DFT results

Crystal	Symmetry	System	experimental value	Theory	Remark	Result
MgV$_2$O$_6$ (001)	C2/c, monoclinic	film 10.8 angstroms in thickness	-	PBEsol+U	-	calculated E$_{gap}$ 2.88 eV
LiRhZn	Pm	-	-	hybrid DFT (HSE06)	-	density of states within about 0.4 eV of the Fermi energy 0.288 states/eV per atom
ordered HfS$_{1.6}$Se$_{0.4}$	P3m1, trigonal	Cl$_{\mathrm{Se}}$ (site 1 of 2), sublattice concentration 1/6	undoped HfS1.6Se0.4 (alloy, P-3m1): band gap = 1.73 eV (300 K, optical absorption edge)	M08-HX	doubtful	calculated largest spacing between adjacent energy levels near the Fermi level 1.661 eV; net spin magnetic moment per cell 0.500 μ_B; maximum spin magnetic moment on a single atom 0.099 μ_B
NbReS$_4$	P-1, triclinic	vanadium-for-Nb substitution, sublattice concentration 1/6	-	SevenNet-0 (machine-learned potential)	doubtful: it includes the strain energy of another functional's geometry	substitution energy E$_{sub}$ 0.14 eV
Zr$_4$AuAs	P4/mcc, tetragonal	-	-	DFT-PBEsol	without LO-TO splitting	highest optical phonon frequency at Γ 250 cm⁻¹
HfO	P-62m, hexagonal	-	-	SCAN+rVV10	-	average volume per atom 12.1 A^3/atom
Ba$_2$Au$_2$SnAs	P-6m2, hexagonal	-	-	vdW-DF3-opt2	doubtful	density of states within about 0.4 eV of the Fermi energy 0.467 states/eV per atom
Rh$_8$Ni (110)	I4/mmm, tetragonal	film 16.9 angstroms in thickness	-	DFT-PBEsol	-	γ$_{surf}$ 2.79 J/m^2
ScZrZn$_3$	-	(010)-oriented film, about 13 Å thick, orientation given in the ordered crystal's axes, with magnesium in place of the outermost scandium	-	PBEsol+SOC	-	density of states within about 0.2 eV of the Fermi energy 0.622 states/eV per atom
GdScGe	I4/mmm, tetragonal	-	-	PET-OMat-S (machine-learned potential)	-	average volume per atom 23.8 A^3/atom
RbNdS$_2$ (11-20)	R-3m, rhombohedral	film 4.1 angstroms in thickness	-	DFT (r2SCAN)	-	ionisation energy 4.99 eV
NbRu3Ge2	P4/mmm	-	-	DFT-PBEsol	-	enthalpy of formation -0.29 eV/atom
Cd$_4$SnSe$_5$	C2/m, monoclinic	V$_{\mathrm{Se}}^{0}$ (site 3 of 3), 30-atom simulation cell	-	r2SCAN+D3(BJ)-ATM	-	density of states within about 0.4 eV of the Fermi energy 0.160 states/eV per atom
HfZrAu$_2$Ge$_4$	P4mm, tetragonal	Au$_{\mathrm{Hf}}^{0}$, 32-atom host supercell, chemical potentials taken from the elemental phases	-	AM05	doubtful: it includes the strain energy of another functional's geometry	E$_f$ 2.98 eV
TaAu$_5$ (010)	Amm2, orthorhombic	film 7.0 angstroms in thickness	-	DFT-PBEsol	doubtful	density of states within about 0.2 eV of the Fermi energy 0.429 states/eV per atom
LiLuNiSn	F-43m, cubic	-	-	AM05	-	calculated largest spacing between adjacent energy levels near the Fermi level 0.421 eV; calculated gap between the highest occupied and lowest unoccupied levels 0.421 eV
Mn2CrCGe	I4/mcm	-	-	SevenNet-l3i5 (machine-learned potential)	-	average volume per atom 11.1 A^3/atom
Nb$_5$Pd$_2$	I4/mmm, tetragonal	-	-	DFT-PBEsol	without LO-TO splitting	highest optical phonon frequency at Γ 243 cm⁻¹
CaY2O2	I4/mmm	(100) surface, 7.8 Å film	-	DFT-PBEsol	-	γ$_{surf}$ 0.79 J/m^2
Ba2PoMnO6	Fm-3m	(110) surface, 5.8 Å film	-	vdW-DF-C09	not the ground state	net spin moment 0.30 μB per atom
Ta2Nb4C3	Cm	-	-	DFT (r2SCAN)	-	density of states within about 0.4 eV of the Fermi energy 0.356 states/eV per atom
As$_2$Se$_3$	C2/m, monoclinic	Re$_{\mathrm{As}}$ (6-fold site), sublattice concentration 1/12	undoped As2Se3 (amorphous): optical gap = 1.73 eV (300 K, bulk glass)	hybrid DFT (HSE06)	-	calculated largest spacing between adjacent energy levels near the Fermi level 0.404 eV; calculated gap between the highest occupied and lowest unoccupied levels 0.404 eV; net spin magnetic moment per cell 2 μ_B; maximum spin magnetic moment on a single atom 1.339 μ_B
Sb$_2$SSeI$_2$	Pm, monoclinic	Cl$_{\mathrm{S}}$, sublattice concentration 1/4	-	HSE06+D3(BJ)	-	calculated largest spacing between adjacent energy levels near the Fermi level 1.329 eV; calculated gap between the highest occupied and lowest unoccupied levels 0.000 eV
RbNa$_2$AuO$_2$	Pnnm, orthorhombic	-	-	hybrid DFT (HSE06)	-	calculated E$_{gap}$ 3.48 eV
Au$_5$Cu	P-62m, hexagonal	V$_{\mathrm{Au}}^{0}$ (next to 10 Au and 2 Cu), 36-atom simulation cell	-	r2SCAN+rVV10	-	density of states within about 0.4 eV of the Fermi energy 0.315 states/eV per atom
ordered Sn$_{1.5}$Ge$_{1.5}$N$_4$	Imm2, orthorhombic	-	-	HLE16	-	electron effective mass 0.14 m_0
Y6FeIn2	P-62m	neutral In-on-Y antisite (14-fold site), 27-atom cell, from the pure elements	-	hybrid DFT (HSE06)	doubtful: it includes the strain energy of another functional's geometry	E$_f$ -0.40 eV
In$_2$Ga$_3$AsSb$_4$ (11-20)	R3m, rhombohedral	film 4.4 angstroms in thickness	-	r2SCAN+D3(BJ)	doubtful: it includes the strain energy of another functional's geometry	γ$_{surf}$ 0.52 J/m^2
TiZn (101)	P4/mmm, tetragonal	film 18.0 angstroms in thickness	-	LDA (VWN)	doubtful: it includes the strain energy of another functional's geometry	γ$_{surf}$ 2.06 J/m^2
CaLaCuTe$_3$ (001)	P2$_1$/m, monoclinic	film 9.6 angstroms in thickness	-	DFT-PBEsol	-	calculated E$_{gap}$ 0.70 eV
SrNiO$_3$ (001)	Pnma, orthorhombic	film 8.0 angstroms in thickness	-	hybrid DFT (HSE06)	doubtful: it includes the strain energy of another functional's geometry	γ$_{surf}$ 0.58 J/m^2
Mg6Pt5Ag	P2/m	(001) surface, 13.7 Å film	-	r2SCAN+D3(BJ)	-	work function 4.23 eV